Simulation summary

* Ag2Th in No. 191: DFT-r2SCAN V/N 22.9 Å³/atom [expt.: volume = 22.65 Å³/atom (diffraction)]
* HfLuO3F in No. 4: DFT-r2SCAN V/N 12.2 Å³/atom
* zinc tetracyanoplatinate (ZnPt(CN)4) in No. 139: DFT-r2SCAN V/N 18.0 Å³/atom
* Li2Ni2MnO5 in C2/m: r2SCAN+U V/N 8.7 Å³/atom
* Zn4MgCaAs4 in No. 164: DFT-r2SCAN V/N 19.9 Å³/atom
* Pd4Eu3La in No. 229: DFT-r2SCAN V/N 23.6 Å³/atom
* spinel SnGe2N4: DFT-r2SCAN V/N 11.0 Å³/atom
* Cs3Na2GeAs3 in P-62m: r2SCAN+rVV10 V/N 35.0 Å³/atom
* OsHf3Sc3Sb2 in No. 189: DFT-r2SCAN V/N 22.1 Å³/atom
* BaTeO3 in R3c: DFT-r2SCAN V/N 17.8 Å³/atom [expt.: BaTeO3 (P21/m): volume = 18.76 Å³/atom (diffraction)]
* W2O3Cl6 in Cmm2: r2SCAN+D4 V/N 25.9 Å³/atom
* PdRb2C2 in No. 60: r2SCAN+rVV10 V/N 25.9 Å³/atom [expt.: PdRb2C2 (P-3m1): volume = 26.30 Å³/atom (diffraction)]
* GaZn2Li in No. 225: DFT-PBE V/N 15.3 Å³/atom
* KHgScSe3 in P21/m: r2SCAN+rVV10 V/N 27.7 Å³/atom
* SnCaTe2 in No. 123: r2SCAN+rVV10 V/N 32.0 Å³/atom
* Ni2La in No. 191: DFT-r2SCAN V/N 19.1 Å³/atom [expt.: Ni2La (Fd-3m): volume = 16.80 Å³/atom (diffraction)]